First-principles data

1. TaOsSb (space group F-43m): PET-OMAD, quasi-harmonic to first order (on a structure that the potential relaxed and DFT didn't) average linear thermal expansion coefficient at 300 K (machine-learning potential) 5.5 ×10⁻⁶ K⁻¹, average linear CTE (300–1000 K, MLIP) 5.7 ×10⁻⁶ K⁻¹, mean Grüneisen constant at 300 K using a machine-learned force field 1.56, MLIP-predicted coefficient of thermal expansion α_a at 300 K 5.5 ×10⁻⁶ K⁻¹, α_b (300 K, MLIP) 5.5 ×10⁻⁶ K⁻¹, axial thermal expansivity (1/c)(dc/dT) at 300 K from an ML potential 5.5 ×10⁻⁶ K⁻¹
2. Ni3InSnS2 (space group R-3m): r2SCAN calculated density 6.93 g cm⁻³, E_hull (compound itself excluded from the hull) 25 meV/atom, cohesive energy of the solid 4.07 eV/atom, N(E_F) 0.61 per eV per atom
3. ZrCu3Si2 (space group P4/nmm): r2SCAN electrical resistivity of a square nanowire 8 nm wide at 300 K (r2SCAN) 27.9 uOhm cm
4. BaSrHfGeO6 (space group Pmmm): r2SCAN+rVV10 enthalpy of formation -3.1 eV/atom
5. TiO2 (space group P2/m): r2SCAN (remark: without LO-TO splitting) top zone-centre optical mode 876 1/cm; vs measured: TiO2 (rutile, P42/mnm): highest zone-centre phonon = 826 cm⁻¹ (B2g, highest Raman-active mode)
6. CsPb2ClF4 (space group R-3m): r2SCAN high-frequency dielectric constant 3.06
7. Cs2Al2As2O7 (space group P-3m1): r2SCAN m_e* 1.14 m0
8. K2CuCl3 (space group Pnma): r2SCAN+rVV10 enthalpy of formation -1.7 eV/atom
9. Sr2AgAs2H (space group P3m1): r2SCAN average volume per atom 24 A^3/atom
10. Ti2Au2Al (space group I4/mmm): PBEsol calculated density 10.55 g cm⁻³, N(E_F) 0.28 per eV per atom
11. YCuS2 (space group Pnma): r2SCAN+rVV10 enthalpy of formation -1.6 eV/atom
12. K3Ag3P2 (space group R-3m): r2SCAN net magnetization 0.0 μB/atom
13. RbGaO2 (space group I-42d): HSE06 calculated E_gap 4.8 eV
14. SbSeI (space group Pnma): r2SCAN+rVV10 electron DOS mass 1.03 m0, smallest principal value of the conduction-band effective mass tensor 0.20 m0, largest principal value of the conduction-band effective mass tensor 1.02 m0, splitting between the lowest and next conduction bands at the conduction band minimum 0.11 eV, valence-band DOS effective mass 3.59 m0, smallest principal effective mass of holes 0.92 m0
15. LiIn2SbS2 (space group I-4m2): r2SCAN net magnetization 0.0 μB/atom
16. InSbO4 (space group P2/c): r2SCAN net magnetization 0.0 μB/atom
17. KNaNb2O6 (space group R3): r2SCAN+rVV10 calculated density 4.57 g cm⁻³, E_hull (compound itself excluded from the hull) 14 meV/atom, cohesive energy of the solid 6.06 eV/atom; vs measured: K0.5Na0.5NbO3 (alloy, Amm2): density = 4.46 g/cm³ (hot-pressed, dense ceramic)
18. NaBa(CO3)F (space group P-6m2): r2SCAN (remark: without LO-TO splitting) top zone-centre optical mode 1438 1/cm
19. YbRh2B2C (space group I4/mmm): r2SCAN net magnetization 0.0 μB/atom
20. ScNiAs (space group F-43m): PBEsol (remark: without LO-TO splitting) top zone-centre optical mode 271 1/cm
21. Cs2PdC2 (space group P-3m1): r2SCAN+rVV10 average volume per atom 29 A^3/atom; vs measured: volume = 29.02 Å³/atom (diffraction)
22. C14 Laves phase ScTc2: PBEsol calculated density 8.12 g cm⁻³, N(E_F) 1.13 per eV per atom
23. SmTh2SnC (space group P4/mmm): r2SCAN enthalpy of formation -0.5 eV/atom
24. CdSnO3 (space group Pnma): r2SCAN m_e* 0.20 m0